Na2Ag2Br3I (P4/mmm) was studied in r2SCAN meta-GGA, where its mean atomic volume equals 26.6 Å3/atom.
Within r2SCAN+D3(BJ), rhombohedral Cl<sub>2</sub>Hf (R3m, No. 160) is found to have a mean atomic volume of 20.8 Å3/atom.
orthorhombic AgAuInSn<sub>3</sub> (Pmm2, No. 25) was studied in r2SCAN meta-GGA, where its mean atomic volume equals 24.9 Å3/atom.
Within DFT-LDA, tetragonal BCuS<sub>4</sub>Zn<sub>2</sub> (I-4, No. 82) is found to have a mean atomic volume of 16.0 Å3/atom.
Within DFT-LDA, rutile O<sub>2</sub>W (P4<sub>2</sub>/mnm, No. 136) is found to have a mean atomic volume of 10.7 Å3/atom. When O2W (P21/c) is measured, the volume is 11.09 Å³/atom (diffraction).
Within HSE06+D3(BJ), trigonal Pt<sub>3</sub>S<sub>6</sub>Te<sub>2</sub>Ti (P3m1, No. 156) is found to have a mean atomic volume of 19.0 Å3/atom.
Within rVV10, rhombohedral ClH<sub>6</sub>IO<sub>2</sub> (R3m, No. 160) ((0001) plane strained biaxially by -2%) is found to have a mean atomic volume of 13.8 Å3/atom.
Within DFT-LDA, monoclinic I<sub>2</sub>Mg<sub>2</sub>SSb<sub>2</sub>Se<sub>3</sub> (Cm, No. 8) is found to have a mean atomic volume of 25.3 Å3/atom.